Simulation summary

- silica (#182), at 8 GPa: DFT (PBE) unit-cell parameter a 4.737 angstrom, lattice parameter c 8.546 angstrom, density 2.403 g/cm3, ⟨d_NN⟩ 1.605 angstrom, shortest Si nearest-neighbour distance 1.593 angstrom, maximum distance from Si to its first-shell neighbors 1.616 angstrom; vs lab value: SiO2 (moganite, C2/c) at ambient pressure: density 2.52 g/cm³; SiO2 (β-tridymite (intermediate), P6322) at ambient pressure: a = 5.01 Å
- Hf3S4Se2 (#156): HSE06@PBE computed smallest direct gap 2.307 eV
- CoNiSi4 (R-3m), -2.4% uniaxial strain along [0001]: GFN1-xTB (tight binding) strain energy per atom 3.470 meV atom⁻¹, stress along the uniaxial loading direction (positive for tension) -3.204 GPa
- vanadium titanium carbide VTiC2 (#187): DFT-LDA density of states N(E) averaged over approximately E_F ± 0.2 eV 0.489 states/eV per atom, avg. Fermi velocity v_F 4.165 10⁵ m/s
- terbium iron phosphide Tb2Fe12P7 (#174): DFT (PBE) formation energy -0.7 eV atom⁻¹
- barium strontium tin oxide BaSr2Sn3O9 (#123): MACE-MPA-0 (machine-learned potential) formation energy -2.3 eV atom⁻¹
- SnGe4Si (#44), +2% equibiaxial strain in (001), other strain components zero: HSE06 hybrid DFT computed smallest direct gap 0.201 eV
- ferrite (iron), biaxial ε_∥ = +2%, (001) plane: DFT-LDA net magnetization 2.0 Bohr magnetons per atom; vs lab value: unstrained Fe (Im-3m): saturation moment per atom 2.22 μB (from saturation magnetisation)
- simple cubic bismuth (#221): DFT (PBE) density 9.901 g/cm3, ⟨d_NN⟩ 3.273 angstrom, unit-cell parameter a 3.273 angstrom, mean bond length between the Bi site and its 6 nearest neighbours 3.273 angstrom; vs lab value: Bi (rhombohedral, R-3m): density 9.8 g/cm³ (298 K)
- Sr3Hf3Al16 (C2/m): rSCAN density of states N(E) averaged over approximately E_F ± 0.4 eV 0.369 states/eV per atom
- magnesium cadmium sulfide MgCd2S3 (#186), biaxial ε_∥ = +1%, (10-10) plane: DFT (PBE) mean atomic volume 25 Å^3/atom
- CuAu-ordered InGaSb2: DFT (PBEsol) ΔE (vs. Cm phase) -82.97 meV atom⁻¹
- magnesium niobate (#65): MACE-MPA-0 (machine-learned potential) Θ_D (elastic) 578.6 K
- TaNiIn2 intermetallic (#139): r2SCAN meta-GGA (remark: doubtful: it includes the strain energy of another functional's geometry) formation energy 0.4 eV atom⁻¹
- HoCoCd2Ga3 intermetallic (#115): MACE-MPA-0 (machine-learned potential) (remark: without LO-TO splitting) highest-frequency Γ mode without LO–TO splitting 203 cm-1
- SiGa (#216): DFT-LDA density of states N(E) averaged over approximately E_F ± 0.2 eV 0.562 states/eV per atom, avg. Fermi velocity v_F 7.826 10⁵ m/s
- GeCuPF (P4/mmm), on the lattice of SnCuPF: r2SCAN meta-GGA computed VBM–CBM gap 0.0 eV
- Eu2Mn12Co5 intermetallic (#166): PBE+U unit-cell parameter a 8.708 angstrom, lattice parameter c 11.92 angstrom
- laffittite (AgHgAsS3), biaxial ε_∥ = +0.5%, (001) plane: DFT (PBE) directionally averaged hole effective mass (harmonic mean) 1.172 m_e, strain energy per atom 0.178 meV atom⁻¹, avg. in-plane stress (+ = tension) 0.355 GPa
- LuAg2In intermetallic (#225): r2SCAN meta-GGA (remark: doubtful: it includes the strain energy of another functional's geometry) formation energy -0.4 eV atom⁻¹
- C40 chromium disilicide (#180), at 3 GPa: rSCAN mean atomic volume 11 Å^3/atom; vs lab value: CrSi2 (P6422) at ambient pressure: volume 12.02 Å³/atom (diffraction)
- cobalt nickel silicide CoNiSi2 (#26), -2.4% equibiaxial strain in (001), other strain components zero: DFT (PBEsol) ⟨d_NN⟩ 2.229 angstrom, shortest Ni nearest-neighbour distance 2.249 angstrom, maximum distance from Ni to its first-shell neighbors 2.679 angstrom
- CdMnBi2 (P4/nmm): DFT (PBEsol) mean atomic volume 24 Å^3/atom
- tin niobium sulfide SnNb2S6 (#164): rev-vdW-DF2 minimum optical phonon frequency ω_min at the Γ point (imaginary modes negative) 30.17 cm-1
- RuCuAl2 intermetallic (#67), +2.4% [100] uniaxial strain, lateral dimensions fixed: DFT (PBEsol) computed VBM–CBM gap 0.0 eV
- platinum disulfide (#164), biaxial ε_∥ = -1%, (0001) plane: rVV10 (remark: without LO-TO splitting) highest-frequency Γ mode without LO–TO splitting 322 cm-1; vs lab value: PtS2 (P-3m1): highest zone-centre phonon 343 cm⁻¹ (film, Raman)
- hexagonal LiO (P63/mmc), +1% uniaxial strain along [11-20]: DFT (PBEsol) avg. transverse strain ε_T -0.184 %
- scandium indium gallium nitride ScInGaN3 (#156): PET-OMAD-S (machine-learned potential) C44 87.73 GPa, ν_H 0.292, longitudinal acoustic velocity (polycrystalline average) 6.842 km/s, speed of sound (shear waves, polycrystal) 3.706 km/s, Θ_D (elastic) 553.0 K
- hafnium zirconium titanium nitride HfZrTiN3 (#44), under uniaxial strain of +1.6% in the [100] direction: DFT (PBEsol) mean atomic volume 11 Å^3/atom
- Cd2SSe (#156), +2.25% equibiaxial strain in (0001), other strain components zero: Stillinger-Weber (force field) (remark: without LO-TO splitting) highest-frequency Γ mode without LO–TO splitting 350 cm-1
- SbFeNi2O6 (#146): DFT (PBE) formation energy -1.0 eV atom⁻¹
- La2FeAlO6 (P4/mmm): DFT (PBE) unit-cell parameter a 3.821 angstrom, lattice parameter c 7.711 angstrom, density 6.736 g/cm3, ⟨d_NN⟩ 2.064 angstrom